crystal & symmetry & case & functional & remark & result & lab value \\
\hline
Li3AsO4 (lithium arsenate) & I4/mmm & fixed Li3TaO4 cell & SevenNet-0 (machine-learned potential) & without LO-TO splitting & highest-frequency Γ mode without LO–TO splitting 714 cm^-1 & unstrained Li3AsO4 (Pnma): highest zone-centre phonon 888 cm⁻¹ (powder, infrared absorption) \\
Li3BiS3 & R3c & at 15 GPa & r2SCAN meta-GGA & - & theoretical Eg 2.3 eV & - \\
LaYAl2O6 & P-3m1 & - & SevenNet-0 (machine-learned potential) & without LO-TO splitting & highest-frequency Γ mode without LO–TO splitting 857 cm^-1 & - \\
IrSbSe & Pca21 & - & HSEsol & - & theoretical Eg 1.6 eV & - \\
N3NbTaV & P3m1 & +1% [1-100] uniaxial strain & PW91 & - & theoretical Eg 0.0 eV & - \\
Al2SbPO8 & P222 & on the lattice of Al2BiPO8 & DFT-LDA & - & theoretical min. direct gap 2.524 eV & - \\
CoFe2Pd3 & Amm2 & - & PET-OMat-S (machine-learned potential) & - & wavenumber of the lowest-lying optical phonon at the Brillouin zone centre (negative if imaginary) 61.37 cm^-1 & - \\
Ni4Pd3 & R3m & moments aligned ferromagnetically & revPBE & - & theoretical Eg 0.0 eV & - \\
ordered GaTe0.5Se0.5 & P63mc & biaxially strained by +3% in the (0001) plane, cell otherwise fixed & PET-MAD-S 1.6+D3(BJ) (machine-learned potential) & - & wavenumber of the lowest-lying optical phonon at the Brillouin zone centre (negative if imaginary) 16.34 cm^-1 & - \\
ordered Sn0.2Si0.8C & R3m & (10-10) plane strained biaxially by -0.75% & GGA-PBEsol & - & theoretical Eg 0.6 eV & - \\
Fe2OSe & R-3m & - & r2SCAN meta-GGA & - & N(E) within ~0.2 eV of EF 0.602 states/eV per atom; ⟨vF⟩ 2.376 10⁵ m/s; spin polarization near the Fermi level -52.94 %; largest atomic spin magnetic moment 3.415 Bohr magnetons & - \\
O4TaV & I-4m2 & moments aligned ferromagnetically & GGA-PBEsol & - & N(E) within ~0.4 eV of EF 0.469 states/eV per atom; spin polarization near the Fermi level 90.00 %; largest atomic spin magnetic moment 1.765 Bohr magnetons & - \\
L12 Pt3Ti & Pm-3m & biaxially strained by +2.4% in the (001) plane, cell otherwise fixed & MEAM (force field) & without LO-TO splitting & highest-frequency Γ mode without LO–TO splitting 280 cm^-1 & - \\
Nb2W2Mo3 & R3m & at 20 GPa & GGA-PBEsol & - & N(E) within ~0.2 eV of EF 0.754 states/eV per atom & - \\
K2ClBr & R-3m & -1.5% uniaxial strain along [11-20] & SevenNet-l3i5+D3(BJ) (machine-learned potential) & - & energy relative to the unstrained structure 0.408 meV/atom; uniaxial stress σ (positive in tension) -0.262 GPa & - \\
ordered Hf0.5Ti0.5S2 & Cmmm & - & MACE-MPA-0 (machine-learned potential) & - & wavenumber of the lowest-lying optical phonon at the Brillouin zone centre (negative if imaginary) 64.13 cm^-1 & - \\
Mo2N & R-3m & +3.38% shear strain between [0001] and [1-100] & PET-OMAD-S (machine-learned potential) & - & energy relative to the unstrained structure 7.872 meV/atom; shear component of the stress tensor 6.157 GPa & - \\
ordered Cd0.5Mg0.5Te & P3m1 & (0001) plane strained biaxially by +0.8% & GGA-PBEsol & doubtful & static εr 10 & - \\
BiO6Sc2Ti & R32 & at 6 GPa & GGA-PBE & - & magnetic moment per atom 0.1 Bohr magnetons per atom & - \\
S2Se4Sn2V & C2/m & - & GGA-PBE & - & magnetic moment per atom 0.1 Bohr magnetons per atom & - \\
Si2N2O & Cmc21 & - & PET-OMAD-S+D3(BJ) (machine-learned potential) & - & mean atomic volume 12 Å³/atom & volume 11.81 Å³/atom (diffraction) \\
PtBiTe & P213 & +1% biaxial strain in the (001) plane & SevenNet-0 (machine-learned potential) & - & energy relative to the unstrained structure 1.354 meV/atom; mean biaxial stress (tension positive) 0.842 GPa & - \\
AuO2P & R-3m & - & PET-OMat-S (machine-learned potential) & without LO-TO splitting & highest-frequency Γ mode without LO–TO splitting 500 cm^-1 & - \\
Cd3MgZn2O6 & P31m & -1% uniaxial strain along [11-20] & GGA-PBEsol & without LO-TO splitting & highest-frequency Γ mode without LO–TO splitting 544 cm^-1 & - \\